crystal, space group, system, measured, functional, remark, result
BaAg₃Sb₂, P-1, "neutral N in an interstitial position (Nᵢ), 24-atom host supercell", -, r2SCAN meta-GGA, -, DOS within ~0.4 eV of EF 0.214 states/eV per atom
L12 MnPt₃, Pm-3m, -, saturation moment per atom = 1.01 μB, r2SCAN meta-GGA, -, net magnetic moment μ 1.1 μ_B/atom
BiTaO₄, Cm, -, BiTaO4 (phase not stated): band gap = 2.7 eV, HSE06 hybrid DFT, -, calculated Eg 4.2 eV
CsVSe₂, C2/c, "(001) face, 10.6 Å thick", -, vdW-DF-cx, doubtful: it includes the strain energy of another functional's geometry, surface formation energy 0.6 J m⁻²
MnFe₄Pt₄Ni, P4mm, "Ru incorporated on the Fe sublattice (Ru_Fe) (site 2 of 4), with 25% ruthenium", -, r2SCAN+rVV10, not the ground state, DOS within ~0.4 eV of EF 0.732 states/eV per atom; spin polarisation in the vicinity of the Fermi level -22.47 %; total magnetic moment per cell 15.99 μ_B; maximum atom-resolved spin moment 3.829 μ_B
Cd₅ZnS₃Te₃, Cm, "neutral native Cd interstitial (Cdᵢ), 36-atom host supercell", -, DFT-LDA, -, maximum atom-resolved spin moment 0.001 μ_B
Ta₅GaSi₂, I4/mcm, "neutral Si-on-Ga antisite (Si_Ga), 32-atom host supercell", -, r2SCAN meta-GGA, -, mean outward relaxation of the nearest neighbours around the defect -0.024 Å; maximum atomic displacement in the host lattice 0.032 Å
MgLaPt4Al2, R-3m, "Si substituting for Al, 1 in 8", -, r2SCAN meta-GGA, -, lattice constant a 4.281 Å; cell parameter along the c axis 26.93 Å; average bond length at the dopant site (10 nearest neighbors) 2.750 Å; atomic volume change ΔΩ/Ω0 -0.316 %
SnSb₂Te₄, R-3m, "Cl incorporated on the Te sublattice (Cl_Te) (3-fold site), 1 out of 16", -, rVV10, -, substitution energy E_sub -0.5 eV
Th₂N₂Se, P-3m1, "(11-20) face, 8.0 Å thick", -, r2SCAN meta-GGA, -, calculated minimum direct band gap 1.919 eV
TiMnAl₂, P4/mmm, -, -, DFT (PBEsol), -, DOS within ~0.2 eV of EF 0.702 states/eV per atom; mean Fermi speed 3.000 10⁵ m/s; spin polarisation in the vicinity of the Fermi level -19.99 %; Voigt–Reuss–Hill shear modulus 81.84 GPa; modulus of elasticity (Hill average) 203.0 GPa; single-crystal elastic constant C11 247.4 GPa
TiCu₂Ga, Fm-3m, "(110) face, 6.3 Å thick", -, r2SCAN meta-GGA, -, surface formation energy 1.8 J m⁻²
Ag2O3, Fdd2, "(110) surface, 16.2 Å film", -, TM, -, E_vac − E_CBM 6.0 eV
Ta₂VRu₅, Pbam, "(100) face, 13.3 Å thick", -, HSE06 hybrid DFT, doubtful: it includes the strain energy of another functional's geometry, surface formation energy 3.3 J m⁻²
MgSc3Pt2, Pmc21, "Ti substituting for Sc (site 1 of 3), 1 in 12", -, r2SCAN meta-GGA, -, substitution energy E_sub 0.9 eV
MgZrCo2, Fm-3m, "(110) surface, 8.6 Å film", -, r2SCAN+rVV10, -, calculated Eg 0.0 eV
BaPtIrGe2, I-4m2, "neutral Ge vacancy, 25-atom cell, from the pure elements", -, SevenNet-l3i5 (machine-learned potential), doubtful: it relaxed to a cell whose proportions differ from the given one's by over 8%, E_form 1.4 eV
Ge2Bi2S5, P-3m1, "sheet, 1 layer", -, DFT-LDA, -, VBM depth below vacuum 6.0 eV
PdNi₂Se₂, C2/m, -, -, r2SCAN+rVV10, -, DOS within ~0.4 eV of EF 0.695 states/eV per atom
SrRh₂Zn₂, I4/mmm, "(100) face, 6.4 Å thick", -, HSE06 hybrid DFT, -, workfunction 3.9 eV
Mg2Au, Pnma, "neutral Mg-on-Au antisite, 24-atom cell, Au-rich", -, r2SCAN meta-GGA, -, E_form 2.7 eV
ScAl5N6, P3m1, "Ge substituting for Al (site 1 of 5), 1 in 20", -, SevenNet-l3i5 (machine-learned potential), -, substitution energy E_sub 2.6 eV
ilmenite-type ZnGeO3, R-3, "Au substituting for Ge, 1 in 8", -, vdW-DF-cx, doubtful: it includes the strain energy of another functional's geometry, substitution energy E_sub 6.2 eV
Sc₂Co₃Pt, P6₃/mmc, "neutral missing Sc atom (V_Sc), 36-atom supercell, elemental reference states", -, r2SCAN meta-GGA, doubtful: it includes the strain energy of another functional's geometry, E_form 2.6 eV